{"compound": "CeOs4P12", "space_group": "Im-3, no. 204", "method": "HSE06", "cell parameter a [Å]": 8.052, "observed": "a = 8.075 Å (skutterudite)"}
{"compound": "CeCo3B2", "space_group": "P6/mmm, no. 191", "method": "MS2", "cell parameter a [Å]": 5.093, "unit cell dimension c [Å]": 2.905, "observed": "a = 5.061, c = 3.038 Å (diffraction)"}
{"compound": "La2Hf2O7 pyrochlore", "method": "rev-vdW-DF2", "cell parameter a [Å]": 10.773, "observed": "a = 10.78 Å (pyrochlore)"}
{"compound": "CoBr2", "space_group": "P-3m1", "method": "vdW-DF2", "cell parameter a [Å]": 3.893, "unit cell dimension c [Å]": 6.198, "observed": "a = 3.7, c = 6.13 Å (CdI2 type (C6))"}
{"compound": "Cu12Sb4S13", "space_group": "I-43m", "method": "r2SCAN+D4", "cell parameter a [Å]": 10.250, "observed": "a = 10.327 Å (tetrahedrite)"}
{"compound": "spinel CoCr2O4", "method": "rev-vdW-DF2", "cell parameter a [Å]": 8.290, "observed": "a = 8.332 Å (powder)"}
{"compound": "Ni3Si", "space_group": "Pm-3m, no. 221", "method": "HSEsol", "cell parameter a [Å]": 3.431, "observed": "a = 3.5 Å (L1_2)"}
{"compound": "rock-salt TiN", "space_group": "Fm-3m", "method": "r2SCAN+D3", "cell parameter a [Å]": 4.214, "observed": "a = 4.235 Å (NaCl type)"}
{"compound": "delafossite LaCuO2", "space_group": "R-3m, no. 166", "method": "BEEF-vdW", "cell parameter a [Å]": 3.876, "unit cell dimension c [Å]": 17.219, "observed": "a = 3.83, c = 17.1 Å (diffraction)"}
{"compound": "cadmium ferrite (CdFe2O4)", "method": "rev-vdW-DF2", "cell parameter a [Å]": 8.713, "observed": "a = 8.657 Å (cubic spinel, ceramic, 298 K, XRD)"}
{"compound": "CaCl2-type CaBr2", "method": "r2SCAN", "cell parameter a [Å]": 6.578, "unit-cell parameter b [Å]": 6.945, "unit cell dimension c [Å]": 4.332, "observed": "a = 6.584, b = 6.871, c = 4.342 Å (diffraction, on the paper's own axes)"}
{"compound": "Fe2MnSi", "space_group": "Fm-3m, no. 225", "method": "r2SCAN", "cell parameter a [Å]": 5.565, "observed": "a = 5.663 Å (L21, 298 K)"}
{"compound": "NaSmP2S6", "space_group": "P21/c", "method": "revPBE+D3", "cell parameter a [Å]": 11.302, "unit-cell parameter b [Å]": 7.194, "unit cell dimension c [Å]": 10.894, "β angle [°]": 111.35}
{"compound": "Y3Sc2Al3O12", "space_group": "Ia-3d", "method": "B3LYP", "cell parameter a [Å]": 12.412, "observed": "a = 12.271 Å (diffraction)"}
{"compound": "CaZn2P2", "space_group": "P-3m1", "method": "r2SCAN+D3", "cell parameter a [Å]": 3.989, "unit cell dimension c [Å]": 6.756, "observed": "a = 4.038, c = 6.836 Å (diffraction)"}
{"compound": "C15 TaV2", "space_group": "Fd-3m, no. 227", "method": "optB88-vdW", "cell parameter a [Å]": 7.107, "observed": "a = 7.16 Å (diffraction)"}